[DFT (r2SCAN)] monoclinic TaPt3Se8 in P2/m, (100)-plane biaxial strain: +1.2%: calculated band-gap energy = 0.00 eV
[DFT (PBE)] HgMnTe2 in R3m (remark: not the ground state): calculated band-gap energy = 0.00 eV
[PBE+D3(BJ)] tetragonal Rb2AgSbI6 in P4/mmm: calculated band-gap energy = 0.00 eV
[PBE+U] hexagonal AuCl in P6_3mc: calculated band-gap energy = 0.00 eV
[DFT (PBEsol)] tetragonal WAsSe4 in I4_1/a: calculated band-gap energy = 0.00 eV
[GW (G0W0 from PBE)] tetragonal MgHfO3 in P4mm, keeping the MgTiO3 lattice: calculated band-gap energy = 3.45 eV
[hybrid DFT (HSE06)] trigonal ordered Ge0.625Si0.375 in P3m1, uniaxial strain ε = +0.5% along [11-20]: calculated band-gap energy = 0.83 eV
[hybrid DFT (HSE06)] trigonal Mg6Se5Te in P3m1: calculated band-gap energy = 2.42 eV
[PW91] tetragonal HfGeO4 in P-4m2: calculated band-gap energy = 1.18 eV
[SCAN] cubic RbPbBr3 in Pm-3m, under an applied pressure of 4 GPa: calculated band-gap energy = 1.26 eV
[hybrid DFT (HSE06)] tetragonal Ge in P4_32_12 (remark: doubtful: the step to a band edge, which was taken from another method's bands, may not hold here): calculated band-gap energy = 0.76 eV
[WC] rhombohedral ordered In0.5Ga0.5P0.5As0.5 in R3m, (0001)-plane biaxial strain: -0.75% (remark: doubtful: the gap is so narrow that the bands may be crossed or inverted): calculated band-gap energy = 0.11 eV
[HSEsol] ordered SnPtS2Te1.5Se0.5, nanosheet, uniaxial Δa/a0 = +4.5%, with a the shortest lattice vector (remark: doubtful: the step to a band edge, which was taken from another method's bands, may not hold here): calculated band-gap energy = 0.00 eV
[DFT (PBEsol)] PdBr2, sheet: calculated band-gap energy = 0.00 eV
[DFT (PBEsol)] monoclinic RbFePBr in Cc, uniaxial strain ε = +1% along [001] (remark: doubtful): calculated band-gap energy = 0.00 eV
[DFT (r2SCAN)] monoclinic ordered ZnS0.5Se0.5 in Cm, (100)-plane biaxial strain: +1%, cell clamped out of plane: calculated band-gap energy = 2.19 eV
[PBE0@PBE] rutile SnO2 in P4_2/mnm: calculated band-gap energy = 3.48 eV; vs experimental value: band gap = 3.7 eV (rutile)
[hybrid DFT (HSE06)] alpha-cristobalite SiO2, +2.25% shear, axes [001] and [100]: calculated band-gap energy = 7.55 eV; vs experimental value: unstrained SiO2 (phase not stated): band gap = 9.0 eV (300 K)
[GW (G0W0 from PBEsol)] monoclinic BiSb3Se4Te2 in Pm: calculated band-gap energy = 0.44 eV
[SCAN] orthorhombic Re3Ga in Cmcm: calculated band-gap energy = 0.00 eV
[PBE0@PBE] tetragonal AlB3N4 in P-4m2, (110)-plane biaxial strain: +3%: calculated band-gap energy = 4.88 eV
[HSE03] ordered In0.5Ga0.5Se, nanosheet, uniaxial Δa/a0 = +3.2%, with a the shortest lattice vector: calculated band-gap energy = 1.80 eV
[GLLB-SC] monoclinic Si2GeO6 in C2, (001)-plane biaxial strain: +2.4%: calculated band-gap energy = 8.12 eV
[PBE0@PBE] monoclinic Cs2PNO6 in Pm: calculated band-gap energy = 5.86 eV
[DFT (PBEsol)] rhombohedral NaBe2BO3F2 in R32, under an applied pressure of 5 GPa: calculated band-gap energy = 6.77 eV
[DFT (LDA)] tetragonal Ba2ZrSnO6 in P4/mmm: calculated band-gap energy = 2.20 eV; vs experimental value: BaZr0.5Sn0.5O3 (alloy, Pm-3m): band gap = 4.2 eV (UV-vis diffuse reflectance at room temperature)
[LAK] cubic GdRu2 in Fd-3m (remark: doubtful): calculated band-gap energy = 0.00 eV
[SCAN] WS2 in P63/mmc, on the lattice of WSe2: calculated band-gap energy = 0.70 eV; vs experimental value: unstrained WS2 (P63/mmc): band gap = 1.3 eV (approximate)
[DFT (LDA)] In5TlBi6 in P-4m2: calculated band-gap energy = 0.00 eV
[DFT (LDA)] rhombohedral AsSbSeTe2 in R3m: calculated band-gap energy = 0.26 eV
[HSE06@PBE] K4AlTaCl12 in R-3m, +0.8% biaxial strain in the (10-10) plane: calculated band-gap energy = 2.87 eV
[HSE06@PBE] monoclinic GaIn2BN4 in Pm: calculated band-gap energy = 1.38 eV